{"compound": "GdPd2In", "space_group": "Fm-3m", "method": "PBEsol", "cell volume per atom [Å³ per atom]": 19.0, "experiment": "volume 19.27 Å³/atom (diffraction)"}
{"compound": "As2HgK2Na2", "space_group": "R-3m", "method": "PBEsol+SOC", "elastic constant C13 [GPa]": 10.53, "elastic constant C33 [GPa]": 44.77, "elastic constant C44 [GPa]": 2.10, "ν (Hill average)": 0.362, "speed of sound (longitudinal, polycrystalline) [km s⁻¹]": 2.735, "transverse sound velocity vt of the polycrystalline aggregate [km s⁻¹]": 1.274}
{"compound": "SnZn3Se2STe", "space_group": "Cm", "method": "r²SCAN", "electron effective mass [m₀]": 0.27}
{"compound": "BaRh2Zn3", "space_group": "P6/mmm", "method": "SevenNet-0 (machine-learned potential)", "remark": "doubtful: it relaxed to a cell whose proportions differ from the given one's by over 8%", "bulk elastic modulus [GPa]": 88}
{"compound": "B2NiY", "space_group": "Amm2", "system": "[100] axis strained uniaxially by +2.25%", "method": "PBEsol", "cell volume per atom [Å³ per atom]": 13.5}
{"compound": "ordered Sn0.25Si0.25Ge0.5", "space_group": "P-4m2", "system": "biaxial ε∥ = -1.5%, (001) plane", "method": "SCAN", "cell volume per atom [Å³ per atom]": 24.3}
{"compound": "BiInO4", "space_group": "Cmcm", "method": "PBEsol", "remark": "without LO-TO splitting", "ω_max(Γ) [cm⁻¹]": 650}
{"compound": "MoNb5", "space_group": "Cmmm", "method": "OFR2", "cell volume per atom [Å³ per atom]": 17.2}
{"compound": "HfSnS3Te", "space_group": "P3m1", "method": "rVV10", "minimum optical phonon frequency ω_min at the Γ point (imaginary modes negative) [cm⁻¹]": 15.62}
{"compound": "O2Sn", "space_group": "I4/m", "method": "r²SCAN", "formation energy from the elements [eV per atom]": -1.76, "experiment": "O2Sn (rutile, P42/mnm): formation enthalpy -138.8 kcal/mol, or -2.006 eV/atom"}
{"compound": "SiZr3", "space_group": "Pm-3n", "method": "r2SCAN+SOC", "calculated energy gap [eV]": 0.00, "experiment": "SiZr3 (Ti3P type, P42/n): band gap 0 eV (a metal, no gap)"}
{"compound": "HfS3Se5V3", "space_group": "P3m1", "system": "lattice parameters set to HfSn3S3Se5 values", "method": "PBEsol+DMFT", "largest screened d-shell local moment in the paramagnetic phase [Bohr magnetons]": 1.371, "maximum instantaneous local moment of a d shell [Bohr magnetons]": 2.107, "ratio of the quasiparticle effective mass to the band mass": 2.428}